First-principles data

r2SCAN meta-GGA gives Li$_2$MnF$_6$ (lithium hexafluoromanganate(IV)) (No. 164) a calculated min. direct gap of 3.25 eV.

r2SCAN meta-GGA gives AuP$_2$O$_6$ (No. 55) a calculated min. direct gap of 1.28 eV.

HSE06 hybrid DFT predicts that Ba4Cu3ZrO9 (Pm-3n) has a calculated min. direct gap of 3.12 eV.

HSEsol gives Ba$_2$ZrSnO$_6$ (No. 164) a calculated min. direct gap of 5.83 eV, a calculated E$_{gap}$ with SO coupling of 5.83 eV, a volumetric mass density of 6.62 g/cm³ and a decomposition energy ΔE$_d$ (compound minus competing phases) of 64 meV/atom. In the lab, BaZr0.5Sn0.5O3 (alloy, Pm-3m) shows a band gap of 4.2 eV (UV-vis diffuse reflectance at room temperature).

HSE06+D3 predicts that Pt2IBr3 (Cc) has a calculated min. direct gap of 2.16 eV, a volumetric mass density of 8.04 g/cm³ and a decomposition energy ΔE$_d$ (compound minus competing phases) of -7 meV/atom.

HSE06 hybrid DFT predicts that B6P (R-3m) has a calculated min. direct gap of 3.47 eV.

r2SCAN+rVV10 predicts that Na$_8$Li$_{25}$F$_{33}$ (No. 2) has a calculated min. direct gap of 7.28 eV.

HSE06 hybrid DFT predicts that KPF$_6$ (potassium hexafluorophosphate) (No. 36) has a calculated min. direct gap of 10.08 eV.

HSE06 hybrid DFT predicts that LuBi$_2$O$_4$F (No. 119) has a calculated min. direct gap of 2.93 eV, a volumetric mass density of 8.66 g/cm³ and a decomposition energy ΔE$_d$ (compound minus competing phases) of 29 meV/atom.

HSE06 hybrid DFT gives HgSi$_2$O$_4$Cl$_2$ (No. 2) a calculated min. direct gap of 4.24 eV.

r2SCAN meta-GGA gives NaBeN (No. 64) a calculated min. direct gap of 1.78 eV.

r2SCAN meta-GGA gives BaTiWO$_6$ (No. 149) a calculated min. direct gap of 3.57 eV.